First-principles data

LDA predicts that a two-dimensional (2D) nanosheet of 3R-MoSe₂ (2 layers) (remark: doubtful) has an ionization potential of 5.31 eV.
GGA-PBE gives a slab cut parallel to the (010) plane of ordered Hf₀.₅Zr₀.₅O₂ (about 7 Å thick ({100} on the underlying tetragonal axes), with Se for the outermost O) an ionization potential of 4.42 eV.
GGA-PBEsol predicts that the (110) face of monoclinic Na2 P1 S3 (space group C2/m) (11.1 Å film) has an ionization potential of 4.98 eV.
GGA-PBEsol gives the (110) surface of Pb4CdTe5 (space group I4/m) (21.2 Å film) an ionization potential of 4.50 eV.
GGA-PBEsol gives the (10-10) surface of Zn2SSe (space group P63mc) (3.4 Å film) an ionization potential of 5.81 eV.
r²SCAN predicts that the (112̄0) face of rhombohedral Cl1 F1 H1 Na1 (space group R3m) (10.2 Å film) has an ionization potential of 7.22 eV.
LDA predicts that the (110) face of chalcopyrite CuGaS₂ (5.7 Å film) has an ionization potential of 5.60 eV.
GGA-PBE gives the (112̄0) face of CuPt-ordered GaP₀.₅As₀.₅ (7.8 Å film) an ionization potential of 5.15 eV.
r²SCAN+rVV10 predicts that the (110) face of tetragonal ordered PbS₀.₂₅Se₀.₇₅ (space group P4/mmm) (9.1 Å film) has an ionization potential of 4.49 eV.
RPBE+D3 predicts that neutral V(Bi) in a sheet of Bi1 Cd1 Cl1 O2 (20-atom cell) (remark: doubtful) has an ionization potential of 5.96 eV.
GGA-PBEsol gives the (0001) face of rhombohedral cobalt aluminum oxide (CoAlO₃) (space group R3̄) (8.6 Å film) an ionization potential of 6.75 eV.
r²SCAN predicts that a sheet of 2H-SnS2 (space group P-3m1) (2 layers) has an ionization potential of 7.06 eV. In the lab, SnS2 (P-3m1) shows an ionisation energy of 6.44 eV (single crystal, 300 K, slight surface contamination, possible band bending, XPS).
LDA gives the (112̄0) face of delafossite AgAlO₂ (space group R3̄m) (4.3 Å film) an ionization potential of 5.56 eV.
LDA+SOC gives the (112̄0) face of trigonal Ge2 Se1 Sn1 Te2 (space group P3m1) (8.5 Å film) an ionization potential of 4.99 eV.
GGA-PBEsol predicts that the (0001) face of trigonal tin oxide (SnO₂) (space group P3₁21) (8.3 Å film) has an ionization potential of 7.39 eV. In experiments on SnO2 (rutile, P42/mnm), the ionisation energy is 8.5 eV.
LDA predicts that a two-dimensional (2D) nanosheet of tetragonal I1 Li1 O4 (space group I4₁/a) (5 layers) has an ionization potential of 8.86 eV.
GGA-PBEsol gives the (100) surface of NaScZn4N4 (space group P2/m) (17.3 Å film) an ionization potential of 3.80 eV.
rev-vdW-DF2 gives a two-dimensional (2D) nanosheet of orthorhombic ordered W₀.₅Mo₀.₅O₃ (space group Pmn2₁) (2 layers) an ionization potential of 9.02 eV.
PBE0@PBE gives a sheet of Sb2Se2Te (space group R3m) (3 layers) (remark: doubtful) an ionization potential of 5.65 eV.
GGA-PBE predicts that the (100) face of ferroelectric orthorhombic ZrO₂ (10.5 Å film) has an ionization potential of 7.46 eV.
RPBE gives the (100) face of monoclinic ordered Ge₀.₄Si₀.₆ (space group C2/m) (9.8 Å film, hydrogen-capped) an ionization potential of 4.48 eV.
BLYP gives the (010) face of orthorhombic niobium oxide (Nb₂O₅) (space group Pmmn) (19.3 Å film) an ionization potential of 5.64 eV. In experiments on Nb2O5 (phase not stated), the ionisation energy is 7.79 eV.
PBEsol+D3(BJ) gives a two-dimensional (2D) nanosheet of monoclinic ordered Sb₂Se₁.₅S₁.₅ (space group P2/m) (1 layer) an ionization potential of 5.58 eV.
GGA-PBEsol predicts that the (010) face of sinoite (Si₂N₂O) (11.0 Å film) has an ionization potential of 6.62 eV.